C14H22I2N2O4PtS2 (P-1): theory against experiment

Volume: lab: 11.92 Å³/atom (293 K, diffraction) | calculated: r2SCAN+rVV10 11.26 Å³/atom